DFT results

[GGA-PBEsol] ScAlN2 (P-4m2), +2% biaxial strain in the (001) plane (remark: without LO-TO splitting): highest-frequency Γ mode without LO–TO splitting = 628 cm-1
[HSE06+D3(BJ)] NbMo3Se8 (P-6m2) (remark: without LO-TO splitting): highest-frequency Γ mode without LO–TO splitting = 370 cm-1
[optPBE-vdW] Ca4TeSeF4 (Cmmm) (remark: without LO-TO splitting): highest-frequency Γ mode without LO–TO splitting = 367 cm-1
[EAM (force field)] WPt5 (P-62m) (remark: without LO-TO splitting): highest-frequency Γ mode without LO–TO splitting = 148 cm-1
[CHGNet 0.3.0+D3(BJ) (machine-learned potential)] GaSF (R3m), P = 2 GPa (remark: without LO-TO splitting): highest-frequency Γ mode without LO–TO splitting = 636 cm-1
[vdW-DF-cx] tetragonal zircon bismuth vanadate, +2.25% biaxial strain parallel to (001), zero out-of-plane strain (remark: without LO-TO splitting): highest-frequency Γ mode without LO–TO splitting = 830 cm-1; vs experiment: unstrained BiVO4 (I41/amd): highest zone-centre phonon 858 cm⁻¹ (Raman)
[HSE] La2PtCu (Amm2), (100) in-plane biaxial strain of -1.2% (remark: without LO-TO splitting): highest-frequency Γ mode without LO–TO splitting = 138 cm-1
[GGA-PBEsol] thallium arsenic selenide (Tl3AsSe3) (R3m), P = 0.5 GPa (remark: without LO-TO splitting): highest-frequency Γ mode without LO–TO splitting = 233 cm-1
[r²SCAN] Ga3P2As (P6_3mc) (remark: without LO-TO splitting): highest-frequency Γ mode without LO–TO splitting = 386 cm-1
[MACE-MPA-0 (machine-learned potential)] Hf2NbRh6Zn3 (Immm), [010] axis strained uniaxially by -0.75% (remark: without LO-TO splitting): highest-frequency Γ mode without LO–TO splitting = 205 cm-1
[PET-MAD-S 1.6 (machine-learned potential)] C11b Zr2Pd, +3% shear deformation between [110] and [001] (remark: without LO-TO splitting): highest-frequency Γ mode without LO–TO splitting = 209 cm-1
[GGA-PBEsol] AgCu2InSe4 (I-42m) (remark: without LO-TO splitting): highest-frequency Γ mode without LO–TO splitting = 218 cm-1